Calculations on wolframite InTaO4 (space group P2/c) with PBE yield a volume of 12 Å³ per atom. In the lab, InTaO4 (P2/c) shows a volume of 11.98 Å³/atom (diffraction). Calculations on SbPO4 (space group P21/m) with PBE+D3(BJ) yield a density of 4.428 g/cm³, a mean distance to the nearest neighbour of 1.629 Å, a lattice constant a of 4.725 Å, a lattice constant b of 6.846 Å, a lattice constant c of 5.051 Å and a β of the conventional cell of 95.92 °. In experiments on SbPO4 (P21/m), the density is 4.45 g/cm³ (X-ray density) and a = 5.103, b = 6.772, c = 4.744 Å (monoclinic layered, 300 K, powder XRD, on the paper's own axes). Calculations on a (10-10) slab of Zr₂TiN₃ (space group P-3m1, #164) (5.5 Å slab) with PBE (remark: doubtful: it includes the strain energy of another functional's geometry) yield a surface energy of 2.6 J/m². With PBE+D3(BJ), we obtain for a (11-20) slab of MgInAlO₄ (space group R3m, #160) (6.6 Å slab) (remark: doubtful: it includes the strain energy of another functional's geometry) a surface energy of 1.5 J/m². With r2SCAN, we obtain for a neutral Mo vacancy (9-fold site) in V2Mo8Ge3Si3 (space group C2) (32-atom cell) a mean outward shift of the defect site's first shell of neighbours of -0.054 Å and a largest shift of a host atom of 0.234 Å. Calculations on a (1 0 0) slab of strontium hydride bromide (SrHBr) (space group P4/nmm, #129) (8.4 Å slab) with HSE06@PBE yield an ionization energy of 6.1 eV. With PBE, we obtain for a (1 1 0) slab of CsCl-type TiZn (11.0 Å slab) (remark: doubtful: it includes the strain energy of another functional's geometry) a surface energy of 2.2 J/m². Calculations on Pt2STeSe2 (space group P3m1) with SevenNet-0 (machine-learned potential) (remark: doubtful: it includes the strain energy of another functional's geometry) yield a formation energy of -0.3 eV per atom. Calculations on a (11-20) slab of InGaAsSb (space group P3m1, #156) (6.4 Å slab) with PBEsol (remark: doubtful: it includes the strain energy of another functional's geometry) yield a surface energy of 0.4 J/m². Calculations on a sheet of Pb₂SeS with PBE yield a lattice constant a of 4.005 Å, a mean distance to the nearest neighbour of 2.723 Å, a height between the outermost atoms of 1.583 Å, a mean distance from Se to its 3 nearest neighbours of 2.810 Å and a mean distance from S to its 3 nearest neighbours of 2.699 Å. With LDA, we obtain for a sheet of tetradymite-type Sb₂SeTe₂ (space group R-3m, #166) (layer number N = 1) (remark: doubtful: it includes the strain energy of another functional's geometry) a formation energy of -0.1 eV per atom. Calculations on a (10-10) slab of SnSiC₂ (space group P6₃mc, #186) (8.7 Å slab) with PBE yield a mean distance to the nearest neighbour of 1.931 Å, a distance between the film's outermost nuclei of 7.747 Å and a shortest distance between two atoms of 1.740 Å. With HSEsol, we obtain for the (110) surface of zinc-blende CuCl (space group F-43m) (9.6 Å film) (remark: doubtful: the cells may differ in a second way, such as a distortion that only some of them made, so their differences needn't come from the stated change) an ionization energy of 6.6 eV. Calculations on a neutral I vacancy in Mg2AsI (space group P3m1) (36-atom cell, from the pure elements) with MACE-MPA-0+D3(BJ) (machine-learned potential) yield a formation energy of 3.2 eV. With PET-OMAD-S (machine-learned potential), we obtain for SnGe (space group F-43m) a shear modulus (Hill average) of 24.98 GPa, a Young's modulus (Hill average) of 64.08 GPa, an energy of mixing from Ge and Sn in the Fd-3m structure of 33.60 meV/atom, a Poisson's ratio (Hill average) of 0.283, a longitudinal speed of sound in a polycrystal of 3.847 km/s and a transverse speed of sound in a polycrystal of 2.118 km/s. With WC, we obtain for a (11-20) slab of InGaPAs (space group R3m, #160) (4.0 Å slab) a surface energy of 0.5 J/m². Calculations on a (1 1 0) slab of B2 ScAg (7.2 Å slab) with PBE+SOC yield a computed band gap of 0.0 eV. With PBEsol, we obtain for a (0 1 0) slab of iron(III) niobate (FeNbO₄) (space group Cmmm, #65) (6.7 Å slab) (remark: not the ground state) an ionization energy of 6.0 eV. Calculations on a (11-20) slab of InVC₂ (space group R3m, #160) (6.8 Å slab) with LDA yield an electron affinity of 4.2 eV. With MACE-MPA-0 (machine-learned potential), we obtain for V_{Nb} (q = 0) (site 2 of 2) in TaNb₃O₈ (space group Cmmm, #65) (supercell size: 24 atoms, reference: pure elements) a formation energy of 1.0 eV. Calculations on the (10-10) surface of hexagonal FeSe (space group P63/mmc) (6.6 Å film) with PBE yield a density of states within about 0.2 eV of the Fermi level of 1.060 states/eV per atom, a spin polarisation near the Fermi level of -31.13 % and a largest spin moment on one atom of 2.663 μB. With PBEsol, we obtain for HfZrTi₂N₄O₂ (space group P1, #1) (remark: doubtful: it includes the strain energy of another functional's geometry) a formation energy of -2.1 eV per atom. With GLLB-SC, we obtain for HfPtS₂Se₂ (space group Pm, #6) a hole mass (harmonic mean over directions) of 1.012 m_e. Calculations on W2SiGe3 (space group Amm2) with PET-MAD-S 1.6 (machine-learned potential) yield a lowest optical phonon at the zone centre (negative if imaginary) of 137.3 cm⁻¹. With PBE+D3(BJ), we obtain for V_{Sb} (q = 0) (site 3 of 6) in In₂Al₂AsSb₃ (space group Pm, #6) (supercell size: 32 atoms, reference: pure elements) (remark: doubtful: it includes the strain energy of another functional's geometry) a formation energy of 2.6 eV. With rev-vdW-DF2, we obtain for SnGe3AsS2Cl (space group Pm) (remark: doubtful: the cell and its end members may not have kept one structure) an energy of mixing from Sn4AsS2Cl and Ge4AsS2Cl in the Pm structure of 36.67 meV/atom. With r2SCAN, we obtain for a (0 1 0) slab of TiGeO₄ (space group Cmmm, #65) (6.5 Å slab) an electron affinity of 6.0 eV. Calculations on In substituting for Si (site 1 of 2) in HfZrSi2O8 (space group I-4) (1 in 4) with PBEsol (remark: doubtful: it includes the strain energy of another functional's geometry) yield a substitution energy of 6.4 eV. With PBE, we obtain for Mn_{Ir} (next to 4 Co and 8 Ir) in CoIr (space group P4/nmm, #129) (12.5% Mn substitution) a density of states within about 0.4 eV of the Fermi level of 1.197 states/eV per atom, a spin polarisation near the Fermi level of -31.59 %, a net spin moment of the cell of 16.2 μB and a largest spin moment on one atom of 2.806 μB. With PBE, we obtain for MnHfO₃ (space group R3c, #161) a largest spin moment on one atom of 4.370 μB. Calculations on TaWMo₂Se₈ (space group P3m1, #156) with LDA yield a density of states within about 0.4 eV of the Fermi level of 0.205 states/eV per atom. Calculations on a (1 1 0) slab of TiWRh₂ (space group P4/mmm, #123) (7.9 Å slab) with rev-vdW-DF2 (remark: doubtful: it includes the strain energy of another functional's geometry) yield a surface energy of 2.8 J/m².